First-principles data

crystal & space group & system & method & remark & result & measured \\
\hline
beta-silicon nitride & - & - & HSE06@PBE & - & calculated largest spacing between adjacent energy levels near the Fermi level 5.794 eV; calculated HOMO-LUMO gap 5.794 eV & Si3N4 (amorphous): band gap 5.0 eV (298 K) \\
Sn$_2$Si$_3$Ge$_5$ & C2 & - & HSEsol & - & calculated largest spacing between adjacent energy levels near the Fermi level 1.026 eV; calculated HOMO-LUMO gap 1.026 eV & - \\
MoSSe & P$\bar{3}$m1 & with -3% equibiaxial strain parallel to (0001) in the ordered crystal's frame & r2SCAN+rVV10 & - & calculated largest spacing between adjacent energy levels near the Fermi level 0.754 eV; calculated HOMO-LUMO gap 0.754 eV & MoSSe (P3m1): optical gap 1.78 eV (film, 1 layer, 0 K, photoluminescence of the neutral exciton) \\
LaY$_3$O$_6$ & P3m1 & $\mathrm{Lu_{Y}}$ (site 1 of 3), substituted fraction x = 1/12 & PBE & - & calculated largest spacing between adjacent energy levels near the Fermi level 4.047 eV; calculated HOMO-LUMO gap 4.047 eV & - \\
rock-salt PbSe & Fm-3m & P substituting for Se, 1 in 16 & WC & - & calculated largest spacing between adjacent energy levels near the Fermi level 0.214 eV; calculated HOMO-LUMO gap 0.000 eV & undoped PbSe (halite, Fm-3m): band gap 0.27 eV \\
Zn$_2$HfSnO$_6$ & R3 & neutral $\mathrm{Sn_{Zn}}$ (site 2 of 2), cell size N$_{atoms}$ = 40 & HSE06@PBE & doubtful & calculated largest spacing between adjacent energy levels near the Fermi level 2.314 eV & - \\
GeSi$_5$N$_8$ & Pm & neutral $\mathrm{N_{i}}$, cell size N$_{atoms}$ = 28 & HSE06 & doubtful & calculated largest spacing between adjacent energy levels near the Fermi level 2.894 eV & - \\
rock-salt cesium fluoride & - & - & HSE06@PBE & - & calculated largest spacing between adjacent energy levels near the Fermi level 7.372 eV; calculated HOMO-LUMO gap 7.372 eV & band gap 10.0 eV \\
Zn$_4$Se$_2$STe & Pm & neutral $\mathrm{Te_{Se}}$ (site 1 of 2), cell size N$_{atoms}$ = 32 & HSE06 & - & calculated largest spacing between adjacent energy levels near the Fermi level 1.954 eV; calculated HOMO-LUMO gap 1.954 eV & - \\
BaCd$_2$P$_2$ & P$\bar{3}$m1 & - & WC & - & calculated largest spacing between adjacent energy levels near the Fermi level 0.577 eV; calculated HOMO-LUMO gap 0.577 eV & band gap 1.51 eV (extrapolated with Varshni's formula, for 0 K, by photoluminescence) \\
As$_2$Te$_3$ (arsenic telluride) & C2/m & - & HSE06@PBE & - & calculated largest spacing between adjacent energy levels near the Fermi level 0.700 eV & band gap 1.0 eV (monoclinic, 0 K) \\
GeSi$_9$ & I$\bar{4}$ & $\mathrm{C_{Ge}}$, substituted fraction x = 1/4 & SCAN & doubtful: the k-points may have missed a band edge, or a crossing of bands & calculated largest spacing between adjacent energy levels near the Fermi level 0.855 eV; calculated HOMO-LUMO gap 0.855 eV & - \\
KMgSb & P6$_3$mc & $\mathrm{As_{Sb}}$, substituted fraction x = 1/8 & HSE06@PBE & - & calculated largest spacing between adjacent energy levels near the Fermi level 1.148 eV; calculated HOMO-LUMO gap 1.148 eV & - \\
ordered PbS0.25Se0.25Te0.5 & P-1, #2 & neutral Se_Pb (next to 1 S, 2 Se and 3 Te), supercell of 32 atoms & HSE06 & - & calculated largest spacing between adjacent energy levels near the Fermi level 0.857 eV; calculated HOMO-LUMO gap 0.857 eV & - \\
calcite-type cobalt carbonate & - & $\mathrm{Cu_{Co}}$, substituted fraction x = 1/8 & PBE & - & calculated largest spacing between adjacent energy levels near the Fermi level 0.878 eV; calculated HOMO-LUMO gap 0.000 eV & - \\
MoSeTe & P$\bar{6}$m2 & - & HSE06 & - & calculated largest spacing between adjacent energy levels near the Fermi level 0.754 eV; calculated HOMO-LUMO gap 0.754 eV & - \\
SiC (silicon carbide) & P3m1 & - & r2SCANh & - & calculated largest spacing between adjacent energy levels near the Fermi level 1.435 eV; calculated HOMO-LUMO gap 1.435 eV & SiC (α (hexagonal), P63mc): band gap 3.1 eV \\
SnSiS$_4$ & P$\bar{4}$m2 & neutral $\mathrm{v_{Si}}$, cell size N$_{atoms}$ = 24 & PBE+D3(BJ) & doubtful: the moment doesn't fit the electron count, so bands are partly filled on this k-mesh & calculated largest spacing between adjacent energy levels near the Fermi level 0.535 eV; calculated HOMO-LUMO gap 0.000 eV & - \\
Be$_5$CdO$_6$ & Cm & - & PBEsol & - & calculated largest spacing between adjacent energy levels near the Fermi level 2.460 eV; calculated HOMO-LUMO gap 2.460 eV & - \\
B1 magnesium oxide & - & $\mathrm{F_{O}}$, substituted fraction x = 1/16 & PBE & - & calculated largest spacing between adjacent energy levels near the Fermi level 4.168 eV; calculated HOMO-LUMO gap 0.000 eV & undoped MgO (rock-salt, Fm-3m): band gap 7.8 eV (approximate) \\
SnPtS$_4$ & Imma & neutral $\mathrm{O_{i}}$, cell size N$_{atoms}$ = 24 & HSE06@PBE & - & calculated largest spacing between adjacent energy levels near the Fermi level 1.526 eV; calculated HOMO-LUMO gap 1.526 eV & - \\
GeSb2STe3 & R3m & - & GLLB-SC & - & calculated largest spacing between adjacent energy levels near the Fermi level 0.244 eV; calculated HOMO-LUMO gap 0.244 eV & - \\
Si$_3$GeC$_4$ & P$\bar{4}$3m & - & HSEsol & - & calculated largest spacing between adjacent energy levels near the Fermi level 2.399 eV; calculated HOMO-LUMO gap 2.399 eV & - \\
SnPbSSe & - & neutral $\mathrm{Pb_{Se}}$ in a sheet, cell size N$_{atoms}$ = 36 & PBE & - & calculated largest spacing between adjacent energy levels near the Fermi level 0.671 eV; calculated HOMO-LUMO gap 0.000 eV & - \\